At the r²SCAN level, Pb5SSe2Te2 (R3m, rhombohedral) (remark: doubtful) shows a me* of 0.18 m_e.

According to GGA-PBEsol, Sc4CuPd3 intermetallic (P4/mmm, tetragonal) has a V/N of 17 Å³/atom.

According to r²SCAN, palmierite-type Ba3Nb2O8 (R-3m) (-1.6% biaxial strain in the (0001) plane) has a unit cell dimension a of 5.965 Å, a c-axis lattice parameter of 21.60 Å, a ρ_calc of 5.433 g/cc, a mean NN distance of 2.031 Å, a shortest bond length from Nb to its first coordination sphere of 1.842 Å and a distance from Nb to its farthest first-shell neighbor of 1.847 Å. In experiments on unstrained Ba3Nb2O8 (R-3m), a = 6.048, c = 21.289 Å (diffraction).

According to r²SCAN, half-Heusler CuMgBi (F-43m, cubic) (at 3 GPa) has a min. optical phonon freq. at Γ (imag. as negative) of 155.4 cm^-1.

According to PBEsol+U, anti-ThCr2Si2-type Gd2BiO2 (+0.5% uniaxial strain parallel to [001]) has a density of states within about 0.2 eV of the Fermi energy of 0.125 states/eV per atom, a spin polarization near EF of -0.80 % and a max. atomic spin moment ms of 6.856 μ_B.

At the r²SCAN level, SrMnCoP2 (strontium manganese cobalt phosphide) (I-4m2, tetragonal) (using the SrMnIrP2 cell parameters) (remark: without LO-TO splitting) shows a highest Γ-point phonon frequency of 377 cm^-1.

According to GGA-PBEsol, Sr3Sc4O9 (strontium scandium oxide) (R-3, rhombohedral) has a min. optical phonon freq. at Γ (imag. as negative) of -130.8 cm^-1, an ε∞ (isotropic average) of 4.397, a polarization-averaged long-wavelength refractive index of 2.097 and a double refraction (ne − no) of 0.056.

According to PET-OMAD-S (machine-learned potential), Sr4P3N (Cm, monoclinic) has a V/N of 30 Å³/atom.

At the PET-OMat-S+D3(BJ) (machine-learned potential) level, BiIn3Se6 (bismuth indium selenide) (Pm, monoclinic) shows a V/N of 26 Å³/atom.

At the GGA-PBEsol level, PrScSi (praseodymium scandium silicide) (I4/mmm, tetragonal) shows a ΔEf of -0.6 eV per atom.

According to TM, MgGa3O (magnesium gallium oxide) (Pm-3m, cubic) has a density of states within about 0.2 eV of the Fermi energy of 0.448 states/eV per atom.

At the r2SCAN+rVV10 level, rhombohedral graphite (carbon) (R-3m, rhombohedral) (at 2 GPa) shows a min. optical phonon freq. at Γ (imag. as negative) of 874.4 cm^-1.

According to r²SCAN, rutile-type zirconium dioxide (P42/mnm, tetragonal) (biaxial ε∥ = +3%, (001) plane) has a V/N of 13 Å³/atom. Measurements on unstrained ZrO2 (P21/c) find a volume of 11.73 Å³/atom (298 K, diffraction).

According to r²SCAN, Cu2HgPbSSe3 (Cm, monoclinic) has a calculated energy band gap of 0.0 eV.

According to r2SCAN+rVV10, Re2STe3 (P-3m1) has a density of states within about 0.4 eV of the Fermi energy of 0.793 states/eV per atom.

At the HSE level, Mn2OsSn intermetallic (F-43m, cubic) shows an elastic modulus C44 of 109.7 GPa, a max. atomic spin moment ms of 4.259 μ_B, a VRH Poisson's ratio of 0.369, a polycrystalline P-wave velocity of 4.337 km s⁻¹, a shear sound speed (polycrystalline) of 1.977 km s⁻¹ and a Debye characteristic temperature from elastic data of 262.7 K.

At the MACE-MPA-0 (machine-learned potential) level, luzonite Cu3AsS4 shows a min. optical phonon freq. at Γ (imag. as negative) of 77.98 cm^-1.

At the r²SCAN level, CaPb2Te3 (calcium lead telluride) (Immm, orthorhombic) (remark: without LO-TO splitting) shows a highest Γ-point phonon frequency of 164 cm^-1.

At the MS2 level, MgHg3Se4 (magnesium mercury selenide) (Pm-3m, cubic) (remark: doubtful: it includes the strain energy of another functional's geometry) shows a mixing energy relative to MgSe and HgSe in the Fm-3m structure of 15.65 meV atom⁻¹.

At the GGA-PBEsol level, Ca3SiO (Imma, orthorhombic) (-3.6% uniaxial strain parallel to [010]) shows a calculated energy band gap of 0.0 eV. In the lab, unstrained Ca3SiO (Imma) shows a band gap of 0.87 eV (powder, diffuse reflectance).

According to GGA-PBEsol, Ba3SrBr4I4 (I4mm) has a me* of 0.48 m_e.

According to PET-MAD-S 1.6 (machine-learned potential), Li2MgZnAs2 (P-4m2) has an average lattice thermal conductivity at 300 K of 5.083 W/(m K), a κL perpendicular to c at 300 K of 5.589 W/(m K), a c-axis lattice thermal conductivity at 300 K of 4.069 W/(m K) and an isotropic average of the lattice thermal conductivity tensor at 300 K in the absence of isotopic disorder of 5.269 W/(m K).

At the HISS level, AgScI4 (silver scandium iodide) (I-4, tetragonal) (at 3 GPa) shows a calculated direct band gap of 4.072 eV.

According to HISS+SOC, Ba2Ca2SbTe2Cl (I4/mmm, tetragonal) has a calculated energy band gap of 1.4 eV.